DFT results

## Nb$_{4}$TeSe [#74]
rVV10 results
average volume per atom: 21.5 Å³ per atom

## Ni-Bi compound NiBi$_{2}$ [#12], under 1.5 GPa pressure
HSEsol results
average volume per atom: 22.1 Å³ per atom

## IGZO [#160], -1% strain applied along the [0001] axis
DFT-PBEsol results
average volume per atom: 11.6 Å³ per atom

## Zr-Ru-In compound Zr$_{2}$RuIn [#123], under 16 GPa pressure
DFT-r2SCAN results
density of states within about 0.2 eV of the Fermi energy: 0.707 states/eV per atom
average electron speed at the Fermi level: 3.062 10⁵ m/s

## rubidium lithium indium fluoride Rb$_{2}$LiInF$_{6}$ [#225]
DFT-PBEsol results
average volume per atom: 14.7 Å³ per atom

## CdGa4P4Te [R3m]
DFT-r2SCAN results
lowest q = 0 optical phonon frequency ν$_{opt}$ (minus sign if imaginary): 24.75 cm-1

## carbon monoxide [#198]
vdW-DF-C09 results
remark: without LO-TO splitting
highest phonon wavenumber at q = 0 (without LO–TO splitting): 2064 cm-1
measured: highest zone-centre phonon 2139 cm⁻¹ (Raman scattering)

## NaK$_{2}$PO$_{4}$ [#82]
DFT (LDA) results
formation energy: -2.51 eV/atom

## CuCNTe [#160]
DFT-r2SCAN results
remark: doubtful: two programs disagree under PBEsol
mean first-shell distance ⟨R⟩ for the Te site: 2.046 Å

## Al$_{3}$In$_{5}$P$_{5}$As$_{3}$ [#156]
PET-OMAD-S (machine-learned potential) results
formation energy: -0.28 eV/atom

## Rh-Au-Zn compound Rh$_{2}$AuZn$_{3}$ [#65]
optB88-vdW results
density of states within about 0.2 eV of the Fermi energy: 0.202 states/eV per atom

## Ni-Au-In compound Ni$_{3}$AuIn$_{4}$ [#229]
DFT-HSE06 results
average volume per atom: 16.4 Å³ per atom

## Cu$_{5}$SbTe$_{2}$ [#139]
r2SCAN+rVV10 results
bulk modulus: 46 GPa

## Ir-In-Al compound Ir$_{3}$In$_{2}$Al [#123]
DFT-PBEsol results
elastic tensor component C$_{33}$: 275.2 GPa
elastic tensor component C$_{44}$: 98.11 GPa
Poisson's ratio (Hill): 0.323
isotropic aggregate V$_{P}$: 4.687 km/s
polycrystalline transverse sound velocity: 2.397 km/s
Debye temperature derived from elastic moduli: 320.7 K

## In$_{4}$S$_{5}$Te [#12]
rev-vdW-DF2 results
average volume per atom: 25.1 Å³ per atom

## cubic BAs [F-43m], +3.6% shear strain between [110] and [001]
PET-OMat-S+D3(BJ) (machine-learned potential) results
average κ$_{L}$ at 300 K: 1094 W m⁻¹ K⁻¹
orientation-averaged phonon thermal conductivity at 300 K for isotopically pure material: 1239 W m⁻¹ K⁻¹
measured: unstrained BAs (F-43m): thermal conductivity 1500 W/(m K) (295 K, nanosecond TDTR)